First-principles data

rigid-ion Morse (force field) gives Sr2TiSnO6 (space group I4/m) (+2% uniaxial strain along [110]) (remark: doubtful) an atomic volume of 12.8 Å^3/atom. EAM (force field) predicts that TiTaCo6 (space group P4/mmm) (remark: without LO-TO splitting) has a top zone-centre optical mode of 325 cm-1. GW (G0W0 from PBE) gives ordered Ga0.25Al0.75Sb (space group P-4m2) a calculated lowest direct band-gap energy E_dir of 1.519 eV. PBEsol+D3(BJ) gives B3PAs2 (space group Imm2) (+1.6% biaxial strain in the (100) plane) a strain energy per atom of 7.609 meV/atom and an average in-plane stress (tensile positive) of 6.014 GPa. DFT-r2SCAN gives LiPd7 (space group Fm-3m) a density of electronic states g(E) within roughly 0.2 eV on either side of the Fermi level of 1.423 states/eV per atom, a Hill shear modulus of 48.03 GPa, a Young's modulus (Voigt–Reuss–Hill average) of 131.1 GPa, a C11 of 200.1 GPa, a C12 of 142.6 GPa and a C44 of 67.73 GPa. PET-OMat-S (machine-learned potential) predicts that Zn2SSe (space group P3m1) (-1.5% biaxial strain in the (0001) plane) has a strain energy per atom of 4.096 meV/atom and an average in-plane stress (tensile positive) of -2.035 GPa. DFT-PBEsol predicts that AlCu (space group P-6m2) (+2% uniaxial strain along [1-100]) has a density of electronic states g(E) within roughly 0.2 eV on either side of the Fermi level of 0.246 states/eV per atom, an average Fermi velocity of 8.469 10⁵ m/s, a strain energy per atom of 2.131 meV/atom and a uniaxial tensile stress (negative in compression) of 2.117 GPa. r2SCAN+rVV10 predicts that Sn2CGe (space group P-6m2) has a density of electronic states g(E) within roughly 0.2 eV on either side of the Fermi level of 0.588 states/eV per atom. DFT-PBEsol predicts that Rb6Cl5Br (space group Cmmm) has a ρ of 3.547 g/cm^3, a mean nearest-neighbor separation of 3.373 Å, a lattice parameter along the a axis of 7.833 Å, a cell parameter along the b axis of 23.50 Å, a lattice constant c of 3.916 Å and an avg. 1NN shell distance (Rb site) of 3.570 Å. MACE-MPA-0 (machine-learned potential) predicts that Sr2ZrFeO6 (space group Fm-3m) has an atomic volume of 13.2 Å^3/atom. DFT-PBEsol predicts that Sr6GaN5 (space group P63/mcm) (+2% biaxial strain in the (0001) plane) has a lattice parameter along the a axis of 6.763 Å, a lattice constant c of 12.79 Å, a ρ of 4.361 g/cm^3, a mean nearest-neighbor separation of 2.361 Å, a shortest Sr–neighbor distance in the first coordination shell of 2.589 Å and a longest Sr–neighbour distance in the first coordination sphere of 2.637 Å. Experiment gives unstrained Sr6GaN5 (P63/mcm) a = 6.667, c = 13 Å (173 K, diffraction). WC+SOC gives TiNbCoAl5 (space group P4/mmm) a calculated Eg of 0.00 eV. r2SCAN+D4 gives Bi5Sb3 (space group R3m) a Hill shear modulus of 18.97 GPa, a Young's modulus (Voigt–Reuss–Hill average) of 48.22 GPa, a C11 of 84.41 GPa, a C12 of 27.75 GPa, a C13 of 22.34 GPa and a C33 of 34.77 GPa. DFT-PBEsol predicts that KLaSn2O6 (space group P4/mmm) (+1.6% biaxial strain in the (100) plane, other dimensions held) has a strain energy per atom of 7.328 meV/atom and an average in-plane stress (tensile positive) of 5.626 GPa. PBE0 predicts that copper(I) iodide-V (-2% uniaxial strain along [110]) has a calculated Eg of 3.45 eV. In the lab, unstrained CuI (F-43m) shows a band gap of 3.1 eV (approximate value). DFT-PBEsol gives RuTl2 (space group I41/amd) a density of electronic states g(E) within roughly 0.2 eV on either side of the Fermi level of 0.674 states/eV per atom.